Simulation summary

DFT (r2SCAN) predicts that a Ca substitutional on Mg (11-fold site) in rhombohedral Mg4Ag2Cu (space group R-3m, #166) (1 of 16 replaced) has a lattice constant a of 4.599 Å, a lattice constant c of 22.37 Å, a mean distance from the doped site to its 11 nearest neighbours of 3.168 Å and a change in volume per atom of 2.711 %. DFT (r2SCAN) predicts that the (100) surface plane of orthorhombic IrAsTe (space group Pmn21, #31) (slab thickness = 17.7 Å) has a surface energy of 1.40 J/m². DFT (PBEsol) predicts that a Ga substitutional on Zn in tetragonal Ba3Mg2Zn (space group P4/mmm, #123) (1 of 4 replaced) has a density of states within about 0.4 eV of the Fermi level of 0.883 states/eV per atom. hybrid DFT (HSE06) predicts that Ag substituting for Pt (next to 4 Au and 8 Pt) in Pt6AuIn (space group P4/mmm) (1 in 24) (remark: doubtful: it includes the strain energy of another functional's geometry) has a substitution energy of 0.24 eV. DFT (r2SCAN) gives cubic RuPdAs (space group F-43m, #216) a formation energy of -0.24 eV per atom. DFT (r2SCAN) predicts that monoclinic MnFe2Ni2 (space group C2/m, #12) (remark: doubtful) has a volume of 11.8 Å³ per atom. hybrid DFT (HSE06) predicts that a (010) film of TaIr2 (about 12 Å thick) has a theoretical band gap of 0.00 eV. DFT (PBEsol) predicts that the (100) surface plane of orthorhombic CaPdCd (space group Pnma, #62) (slab thickness = 10.8 Å) has a density of states within about 0.2 eV of the Fermi level of 0.489 states/eV per atom. DFT-LDA gives orthorhombic Ni5ZnAl2 (space group Cmmm, #65) a density of states within about 0.4 eV of the Fermi level of 0.454 states/eV per atom. DFT (r2SCAN) predicts that the (100) surface plane of orthorhombic zirconium(IV) selenide (space group Pca21, #29) (slab thickness = 10.0 Å) has an electron affinity of 3.24 eV. When ZrSe2 (P-3m1) is measured, the electron affinity is 5.02 eV ((001) face, photoemission threshold minus known band gap). DFT (PBEsol) gives the (100) surface of Ag5Se2S (space group Imm2) (6.6 Å film) a density of states within about 0.2 eV of the Fermi level of 0.416 states/eV per atom. DFT (PBEsol) gives a neutral vacant La site in tetragonal LaMnNP (space group P4/nmm, #129) (32-atom supercell) a density of states within about 0.4 eV of the Fermi level of 0.407 states/eV per atom, a spin polarisation near the Fermi level of 2.68 %, a net spin moment of the cell of 11.69 μB and a largest spin moment on one atom of 1.499 μB. DFT (r2SCAN) gives the (110) surface of SrRhAuGa2 (space group P4/nmm) (8.7 Å film) a surface energy of 1.11 J/m². DFT (r2SCAN) gives the (110) surface plane of tetragonal BaSr2Zn (space group P4mm, #99) (slab thickness = 5.7 Å) a theoretical band gap of 0.00 eV. HISS gives the (111) surface of Rb2ReBr6 (space group Fm-3m) (12.1 Å film) (remark: not the ground state) an ionization potential of 7.17 eV. DFT (r2SCAN) predicts that a neutral vacant Al site (next to 5 Ag, 3 Al and 4 Cu) in orthorhombic Ag2CuAl4 (space group Imm2, #44) (35-atom supercell) has a mean outward shift of the defect site's first shell of neighbours of -0.034 Å and a largest shift of a host atom of 0.441 Å. DFT (r2SCAN) gives Y5Sc3As4P4 (space group C2/m) a mean distance from As to its 6 nearest neighbours of 2.816 Å and a mean distance from P to its 6 nearest neighbours of 2.815 Å. SG4 gives a (110) slab of MoPtPd (≈11-Å-thick layer with the outermost Pd substituted by Ag, indices in the ordered crystal's lattice basis) a density of states within about 0.2 eV of the Fermi level of 0.682 states/eV per atom. r2SCAN+D4 gives a neutral vacant Sb site in trigonal Ga2Al2P3Sb (space group P3m1, #156) (32-atom supercell) (remark: doubtful: the moment doesn't fit the electron count, so bands are partly filled on this k-mesh) a theoretical gap between filled and empty levels of 0.000 eV. BLYP predicts that a neutral vacant Sr site in tetragonal SrZnSb2 (space group I4/mmm, #139) (40-atom simulation cell, with respect to the elemental phases) (remark: doubtful: it includes the strain energy of another functional's geometry) has a formation energy of 2.37 eV. MS-PBEl gives a Ni substitutional on Cr (site 1 of 2) in trigonal MoCrC2 (space group P-3m1, #164) (1 of 8 replaced) (remark: doubtful: it includes the strain energy of another functional's geometry) a substitution energy of 1.82 eV. DFT (r2SCAN) predicts that Sn substituting for Ge in Be2Ge2PAs3 (space group C2) (1 in 8) has a lattice constant a of 12.04 Å, a lattice constant b of 5.382 Å, a lattice constant c of 5.375 Å, a mean distance from the doped site to its 4 nearest neighbours of 2.545 Å and a change in volume per atom of 1.623 %. DFT (r2SCAN) predicts that a neutral In vacancy (site 4 of 4) in In7NP6 (space group Imm2) (28-atom cell) has a mean outward shift of the defect site's first shell of neighbours of -0.129 Å and a largest shift of a host atom of 0.678 Å. hybrid DFT (HSE06) predicts that tetragonal Hf5VNb2Co4 (space group I4/mmm, #139) has a density of states within about 0.4 eV of the Fermi level of 0.468 states/eV per atom, a spin polarisation near the Fermi level of 15.38 % and a largest spin moment on one atom of 1.577 μB.